PBE run on Ti₂Pd₃ intermetallic (Cmcm, orthorhombic), (001)-oriented surface, slab thickness = 6.9 Å finished: WF = 4.29 eV
LDA run on GaBi intermetallic (P4/nmm, tetragonal), (001)-oriented surface, slab thickness = 14.1 Å (remark: doubtful: it includes the strain energy of another functional's geometry) finished: E_surf = 0.35 J/m²
PET-MAD-S 1.6 (machine-learned potential) run on Cd1 Hg1 Mg1 Se4 Zn1 (Aem2, orthorhombic) finished: bulk modulus B = 50 GPa
MACE-MPA-0 (machine-learned potential) run on Ge5 Si3 Sn2 (I4̄m2, tetragonal), Al on the Si site (site 2 of 2), 1/9 substitution finished: substitution energy E_sub = -0.10 eV
rev-vdW-DF2 run on hafnium zirconium sulfide (Hf₃Zr₂S₁₀) (C2/m, monoclinic) finished: formation energy = -1.73 eV per atom
PBEsol run on ferroelectric LiTaO₃, Zr on the Ta site, 1/8 substitution finished: calculated largest eigenvalue gap in the neighborhood of the Fermi level = 3.646 eV, calculated ε(lowest unoccupied) − ε(highest occupied) = 0.000 eV [observed: undoped LiTaO3 (R3c): band gap 4.7 eV]
PBE+D3(BJ) run on Hg2SiO4 (Fddd) finished: mean atomic volume = 14.6 Å³/atom
PBE run on Cd1 Hg1 Se1 Te1 (R3m, rhombohedral), neutral Se on the Te site, 28-atom cell, chemical potentials of the pure elements finished: defect formation enthalpy ΔH_f = -0.19 eV
PBEsol run on molybdenum oxide (MoO₃) (P6/mmm, hexagonal) finished: mean atomic volume = 14.9 Å³/atom [observed: MoO3 (Pnma): volume 12.69 Å³/atom (diffraction)]
PBE run on (010) As1 Nb2 P1 surface (Imm2, orthorhombic), slab thickness = 5.1 Å finished: electronic density of states near the Fermi level (within about 0.2 eV) = 0.895 states/eV per atom
MACE-MPA-0 (machine-learned potential) run on Ge1 Hf1 O8 Si1 Sn1 (I4̄m2, tetragonal), neutral O vacancy (2-fold site), 24-atom cell, chemical potentials of the pure elements finished: defect formation enthalpy ΔH_f = 5.24 eV
LDA run on LiNbO3-type MgSiO₃, neutral Mg vacancy, 40-atom host supercell finished: total magnetic moment per cell = 2 Bohr magnetons, highest spin moment of any atom = 0.253 Bohr magnetons
PET-OMat-S+D3(BJ) (machine-learned potential) run on Al1 As2 Ga1 In2 P2 (Cmm2, orthorhombic) finished: mean atomic volume = 24.1 Å³/atom
PBEsol run on TiC (R-3m), neutral Ti vacancy, under +3% of biaxial strain in the (111) plane, 32-atom cell finished: electronic density of states near the Fermi level (within about 0.4 eV) = 0.244 states/eV per atom
r2SCAN run on Mn1 Pt1 S3 Se1, freestanding sheet finished: net magnetic moment μ = 0.50 μB per atom
LDA run on (110) Heusler MnNi₂Ge surface, slab thickness = 6.1 Å (remark: doubtful: it includes the strain energy of another functional's geometry) finished: E_surf = 1.83 J/m²
MACE-MPA-0 (machine-learned potential) run on cadmium cobalt oxide (CdCoO₂) (R3̄m, rhombohedral) finished: minimum optical phonon frequency ω_min at the Γ point (imaginary modes negative) = 116.2 cm-1
LAK run on Ge1 Li8 O8 Si1 (Amm2, orthorhombic) finished: average electron effective mass = 0.65 m_e
PBEsol run on hafnium zirconium nitride (Hf₄ZrN₅) (C2/m, monoclinic) finished: electronic density of states near the Fermi level (within about 0.4 eV) = 0.308 states/eV per atom
rSCAN run on AuAg intermetallic (R3̄m, rhombohedral) finished: electronic density of states near the Fermi level (within about 0.4 eV) = 0.267 states/eV per atom
PBEsol run on lithium titanium oxide (LiTiO₂), (001) thin film, thickness t ≈ 8 Å finished: electronic density of states near the Fermi level (within about 0.2 eV) = 0.235 states/eV per atom
PBE run on lanthanum yttrium zirconium oxide (La₃YZr₄O₁₄) (R3̄m, rhombohedral) finished: average electron effective mass = 0.86 m_e
PBE run on (0001) hcp Cu surface, slab thickness = 6.3 Å finished: film thickness t from the outermost nuclear positions = 4.158 Å, min. internuclear distance = 2.557 Å
PBE+D3(BJ) run on Mo3 S6 Se2 Ti1 (Cm, monoclinic), freestanding sheet, 1 ML (remark: doubtful: the gap is so narrow that the bands may be crossed or inverted) finished: calculated E_g^dir = 0.140 eV
PBE run on chromium nitride (CrN) (P6̄m2, hexagonal), (112̄0)-oriented surface, slab thickness = 8.0 Å finished: WF = 4.22 eV
PBE run on (010) Ge1 Si1 surface (Pmm2, orthorhombic), 5.9 Å film with H-terminated surfaces finished: IP = 4.76 eV
r2SCAN run on Sc4AlN5 (Immm), (010) surface, 4.4 Å film finished: calculated band gap E_g = 1.20 eV
LDA+U run on (112̄0) Ni1 O6 P2 surface (P3̄1m, trigonal), slab thickness = 6.7 Å (remark: not the ground state; doubtful: it includes the strain energy of another functional's geometry) finished: E_surf = 2.13 J/m²
PBEsol run on tungsten titanium oxide (WTiO₄) (Imm2, orthorhombic) finished: electronic density of states near the Fermi level (within about 0.2 eV) = 0.292 states/eV per atom
PBEsol run on Pt2Bi3Sb (R-3), (0001) surface, 7.9 Å film finished: electronic density of states near the Fermi level (within about 0.2 eV) = 0.487 states/eV per atom
PBEsol run on MoFe₃ intermetallic (P6₃/mmc, hexagonal), neutral Mo on the Fe site, 24-atom host supercell finished: electronic density of states near the Fermi level (within about 0.4 eV) = 1.214 states/eV per atom, spin polarization ratio near the Fermi energy = -6.20 %, total magnetic moment per cell = 2.702 Bohr magnetons, highest spin moment of any atom = 0.839 Bohr magnetons
PBEsol run on HfGeO4 (I41/a) finished: calculated band gap E_g = 4.07 eV